Computed values

La2WS6 (R-3) (at 1.5 GPa) was studied in optB88-vdW, where its volume per atom equals 21.8 A^3/atom.
cadmium tin diphosphide (R3m) was studied in PET-OMAD-S (machine-learned potential), where its volume per atom equals 25.2 A^3/atom.
Hf2Zr3In (P-6m2) was studied in PET-OMat-S (machine-learned potential), where its volume per atom equals 23.1 A^3/atom.
strontium cerium oxide (P3m1) (-3% biaxial strain in the (0001) plane) was studied in MACE-MPA-0 (machine-learned potential), where its volume per atom equals 15.3 A^3/atom.
Within DFT (PBE), Li$_2$PdIn (F-43m) is found to have a volume per atom of 16.4 A^3/atom.
PbCuO$_2$ (P4/nmm) (-1.6% biaxial strain in the (001) plane) was studied in rev-vdW-DF2, where its volume per atom equals 15.7 A^3/atom.
Ti2SiGe3 (C222) (-2% biaxial strain in the (001) plane) was studied in DFT (PBEsol), where its volume per atom equals 14.6 A^3/atom.
Ba$_2$LaNbO$_6$ (C2/m) (-2.4% biaxial strain in the (001) plane) was studied in PET-OMAD-S (machine-learned potential), where its volume per atom equals 15.7 A^3/atom. When unstrained Ba2LaNbO6 (C2/m) is measured, the volume is 16.10 Å³/atom (diffraction).
Within DFT (PBEsol), Ni$_3$Au$_3$Sn$_2$ (Pmm2) is found to have a volume per atom of 15.6 A^3/atom.
gamma-tungstia (-1% uniaxial strain along [100]) was studied in PET-OMAD-S (machine-learned potential), where its volume per atom equals 13.7 A^3/atom. As measured, unstrained WO3 (P21/c) has a volume of 13.22 Å³/atom (diffraction).
Ba3ZrTi2O9 (Pmm2) (at 1.5 GPa) was studied in PET-OMAD-S (machine-learned potential), where its volume per atom equals 13.3 A^3/atom.
L10 FeNi (P4/mmm) was studied in DFT (PBE), where its volume per atom equals 11.4 A^3/atom. Measurements on it find a volume of 11.49 Å³/atom (diffraction).
Sr$_2$HfSnO$_6$ (Fm-3m) was studied in MACE-MPA-0 (machine-learned potential), where its volume per atom equals 13.9 A^3/atom.
Ta2Si3C5 (I-4m2) (+1.6% biaxial strain in the (001) plane) was studied in PET-OMAD-S (machine-learned potential), where its volume per atom equals 12.0 A^3/atom.
NbTi$_3$O$_8$ (P2/m) (+1% biaxial strain in the (010) plane) was studied in DFT (PBEsol), where its volume per atom equals 10.8 A^3/atom.
CdZrO2Br2 (P4mm) (at 4 GPa) was studied in PET-OMAD-S+D3(BJ) (machine-learned potential), where its volume per atom equals 16.5 A^3/atom.